DFT results

At the HSEsol level, La$_4$OsBrCl$_3$ (P$\bar{1}$) shows a cell volume per atom of 30.9 Å³ per atom. According to r2SCAN, lithium gold selenide (LiAuSe$_2$) (C2/m) has a cell volume per atom of 22.3 Å³ per atom. At the PBE level, Li$_2$CaGeO$_4$ (Pmn2$_1$) shows a cell volume per atom of 12.1 Å³ per atom. As measured, Li2CaGeO4 (I-42m) has a volume of 10.89 Å³/atom (diffraction). According to r2SCAN, nickel hydride (Ni$_8$H) (Fm$\bar{3}$m) has a cell volume per atom of 9.6 Å³ per atom. At the HSE06 level, rubidium yttrium zinc oxide (RbYZnO$_3$) (R3m) shows a cell volume per atom of 15.3 Å³ per atom. According to r2SCAN, CsBaSF (P4/nmm) has a cell volume per atom of 30.8 Å³ per atom. According to r²SCAN+rVV10, calcium yttrium silver sulfide (CaYAgS$_3$) (C2/m) has a cell volume per atom of 21.8 Å³ per atom. At the PBE level, La$_2$GeBr$_2$ (P$\bar{3}$m1) shows a cell volume per atom of 36.9 Å³ per atom. According to r²SCAN+rVV10, niobium cobalt gallium antimonide (Nb$_2$Co$_2$GaSb) (I$\bar{4}$2d) has a cell volume per atom of 16.2 Å³ per atom. At the r2SCAN level, Li2IrSb (F-43m) shows a cell volume per atom of 15.0 Å³ per atom. According to r²SCAN+U, sodium nickel oxide (Na$_{11}$Ni$_5$O$_{16}$) (Cm) has a cell volume per atom of 10.2 Å³ per atom. At the r2SCAN level, Sc$_3$Fe$_8$Al intermetallic (P3m1) shows a cell volume per atom of 14.2 Å³ per atom. At the r2SCAN level, yttrium silver sulfide (YAgS$_2$) (R3m) shows a cell volume per atom of 23.7 Å³ per atom. According to vdW-DF-cx, Mg(OH)$_2$ (Fdd2) has a cell volume per atom of 7.4 Å³ per atom. When Mg(OH)2 (P-3m1) is measured, the volume is 8.15 Å³/atom (diffraction). At the r²SCAN+U+rVV10 level, vanadium bromide (VBr$_3$) (P6$_3$/mcm) shows a cell volume per atom of 28.3 Å³ per atom. According to r2SCAN, niobium nickel arsenide (NbNiAs) (Pnma) has a cell volume per atom of 14.1 Å³ per atom. According to r2SCAN, RuBaRbO₄ (#129) has a cell volume per atom of 15.5 Å³ per atom. At the HSE06 level, TlIO3 (R3m) shows a cell volume per atom of 19.5 Å³ per atom. According to r²SCAN+rVV10, copper iron selenide (CuFeSe$_2$) (R3m) has a cell volume per atom of 20.6 Å³ per atom. When CuFeSe2 (P-42c) is measured, the volume is 21.12 Å³/atom (diffraction). According to PBE, MgS$_2$O$_6$ (R$\bar{3}$) has a cell volume per atom of 14.0 Å³ per atom. According to PBEsol, Hf$_2$ReMn intermetallic (Fm$\bar{3}$m) has a cell volume per atom of 16.4 Å³ per atom. According to r²SCAN+U, Ni2FeO2(BO3) (Pbam) has a cell volume per atom of 9.4 Å³ per atom. In experiments on Ni2FeO2(BO3) (Pbam), the volume is 9.38 Å³/atom (diffraction). At the r2SCAN level, lead titanium technetium oxide (Pb$_2$TiTcO$_6$) (Pc) shows a cell volume per atom of 12.6 Å³ per atom. At the r2SCAN level, silver fluoride (Ag$_3$F$_8$) (P$\bar{1}$) shows a cell volume per atom of 15.1 Å³ per atom. Measurements on Ag3F8 (P21/c) find a volume of 13.71 Å³/atom (diffraction).